Simulation summary

| formula | symmetry | case | theory | remark | computed E_gap [eV] | observed |
|---|---|---|---|---|---|---|
| B2 RbCl | - | -1.2% biaxial strain in the (110) plane | GW (G0W0@PBEsol) | - | 7.70 | unstrained RbCl (rock salt, Fm-3m): band gap 8.5 eV (mostly low-temperature values) |
| RbAgF3 | #221 | started as Pm-3m | PBE+D3(BJ) | - | 0.00 | - |
| Ti2CrS2Se4 | #156 | - | hybrid DFT (HSE06) | - | 0.00 | - |
| GaInAsSb | #156 | - | hybrid DFT (HSE06) | - | 0.26 | - |
| ordered Al0.5Ga0.5N | #123 | +1% uniaxial strain along [110] | HSE06@PBE | - | 2.32 | - |
| Mg2LaTe3F | #187 | +1.6% biaxial strain in the (0001) plane | DFT (r2SCAN) | - | 1.79 | - |
| TiSnSe4 | #156 | +2.25% uniaxial strain along [0001], other dimensions held | PBE+D3(BJ) | - | 0.00 | - |
| Zr2VCN2 | P-3m1 | - | DFT (LDA) | doubtful | 0.00 | - |
| Ga2NBr | P-6m2 | - | DFT (LDA) | - | 0.64 | - |
| Ag2InGaS4 | I-4 | -2.4% uniaxial strain along [001], other dimensions held | PBE+D3(BJ) | - | 0.71 | - |
| H4MgO2Cl2 | C2/m | on the lattice of H4FeO2Cl2 | HSEsol | - | 6.60 | - |
| WTi3O8 | #8 | - | DFT (PBEsol) | - | 0.00 | - |
| HfZr2O6 | I4/mmm | at 12 GPa | TPSS | - | 3.68 | - |
| HfMoSi | #62 | - | DFT (PBE) | - | 0.00 | - |
| NaAsF4 | #166 | - | GW (G0W0@PBE) | - | 6.00 | - |
| ZrSi5N8 | #216 | - | HSE06@PBE | - | 4.49 | - |
| GaBAs2 | #115 | - | HSE06@PBE | - | 1.13 | - |
| ordered W0.25Mo0.75S2 | #187 | -0.75% uniaxial strain along [11-20] | HSE06@PBE | doubtful: the k-points may have missed a band edge, or a crossing of bands | 1.26 | - |
| anatase TiO2 | - | - | HSE03 | - | 3.30 | band gap 3.2 eV (anatase) |
| Ba2Hf2N3F3 | P-4m2 | - | LAK | - | 2.77 | - |
| Na3SbS4 | I-43m | - | DFT (LDA) | - | 1.71 | - |
| RbBa4Sb3O | #140 | -2% biaxial strain in the (001) plane | DFT (PBEsol) | - | 0.82 | - |
| Zn6SnPbO2 | #225 | - | DFT (LDA) | - | 0.00 | - |
| Ca3Zr3Sn2C2 | #115 | +1% biaxial strain in the (100) plane, other dimensions held | DFT (PBEsol) | - | 0.00 | - |
| La2Au4AgIn | #166 | - | DFT (PBEsol) | - | 0.00 | - |
| Mn2NiCo | #25 | - | SCAN | - | 0.00 | - |
| In3GaTe2Se2 | #156 | -3.6% biaxial strain in the (0001) plane | PBE+D3 | doubtful: the gap is so narrow that the bands may be crossed or inverted | 0.14 | - |
| LiOsO3 | R-3c | +1.5% biaxial strain in the (10-10) plane | DFT (PBEsol) | - | 0.00 | - |
| Cs4TlNbBr12 | #166 | - | DFT (PBE) | - | 0.65 | - |
| LiCrS2 | P-3m1 | - | DFT (r2SCAN) | not the ground state | 1.31 | - |
| BaSrZr2O6 | P4/mmm | - | DFT (r2SCAN) | - | 3.80 | - |
| Hg6S3Te2Se | #157 | - | HSEsol | - | 0.00 | - |